First-principles data

## ZrSiC2 [P-4m2]
GGA-PBEsol results
volume: 13.1 Å³/atom

## Li2MnF6 (lithium manganese fluoride) [Cmmm]
PET-OMat-S (machine-learned potential) results
energy relative to the P42/mnm order: 97.04 meV/atom

## SnSi2C3 [P63mc]
PET-OMat-S (machine-learned potential) results
lowest optical phonon at the zone centre (negative if imaginary): 72.36 cm⁻¹

## ZnAl2O4 (zinc aluminum oxide) [Fd-3m], fixed ZnGa2O4 cell
GGA-PBE results
bulk modulus: 118 GPa
experiment: unstrained ZnAl2O4 (Fd-3m): bulk modulus = 211 GPa (polycrystal)

## La4AgAuCu2Se8 [P2], -1.5% uniaxial strain parallel to [010]
GGA-PBEsol results
longest distance from Cu to its first shell of neighbours: 2.412 Å
mean transverse strain: 0.537 %

## Mg2Zn2S3Se [Amm2], (100) plane strained biaxially by -2%
PET-OMat-S+D3(BJ) (machine-learned potential) results
volume: 21.2 Å³/atom

## ZrCl (zirconium chloride), ultrathin sheet, in-plane εxx = εyy = +0.8%
r²SCAN results
remark: doubtful
density of states within about 0.2 eV of the Fermi level: 0.179 states/eV per atom

## Cu2Mg2CO [R3m]
GGA-PBEsol results
density of states within about 0.2 eV of the Fermi level: 0.213 states/eV per atom

## Al3As2P [P3m1]
PBE+D3 results
bulk modulus: 74 GPa

## In2NAs [P3m1]
DFT-LDA results
remark: doubtful
mean Fermi velocity: 3.518 10⁵ m/s

## rhombohedral LaAlO3 [R-3c]
SevenNet-l3i5+D3(BJ) (machine-learned potential) results
formation energy: -3.43 eV/atom
experiment: formation enthalpy = -1801.6 kJ/mol, or -3.7345 eV/atom (perovskite, 298 K)

## Sc2TaSbN4 [P-6m2]
GGA-PBE results
formation energy: -0.99 eV/atom

## hexagonal La2O3 [P-3m1]
revTPSS results
remark: doubtful
electron effective mass: 1.31 m_e

## Si4GeSn3 [P2], (001) plane strained biaxially by -3%
revPBE results
density of states within about 0.2 eV of the Fermi level: 0.036 states/eV per atom

## NiHf2 [Fm-3m]
MACE-MPA-0 (machine-learned potential) results
volume: 19.9 Å³/atom
experiment: NiHf2 (I4/mcm): volume = 17.95 Å³/atom (diffraction)

## ZnGeTi2O6 [R3], (0001) plane strained biaxially by -1%
HSE03 results
calculated band gap: 2.04 eV

## AgCdVO4 [Pnma]
GGA-PBE results
remark: doubtful
hole mass (harmonic mean over directions): 3.052 m_e

## ScN (scandium nitride) [P63/mmc]
DFT-LDA results
remark: doubtful: the gap is so narrow that the bands may be inverted
hole mass (harmonic mean over directions): 0.333 m_e

## ZnSiN2 [P-6m2]
GGA-PBE results
density of states within about 0.2 eV of the Fermi level: 0.406 states/eV per atom
mean Fermi velocity: 3.427 10⁵ m/s

## Pb4SnSe5 (lead tin selenide) [R-3m]
GGA-PBEsol results
volume: 29.2 Å³/atom

## intermetallic Li2PbSn [P4/mmm], +3% [110] uniaxial strain, lateral dimensions fixed
MACE-MPA-0 (machine-learned potential) results
remark: without LO-TO splitting
highest zone-center phonon: 261 cm-1

## Ta3CB2 [Amm2]
GGA-PBEsol results
formation energy: -0.37 eV/atom

## CoSi (cobalt silicide) [Pm-3m], fixed OsSi cell
PET-OMat-S (machine-learned potential) results
remark: without LO-TO splitting
highest zone-center phonon: 129 cm-1
experiment: unstrained CoSi (B20 cubic, P213): highest zone-centre phonon = 423.4 cm⁻¹ (single crystal, 40 K, inelastic neutron scattering)

## SnSi7Ge8 [Cm]
MACE-MPA-0 (machine-learned potential) results
volume: 22.5 Å³/atom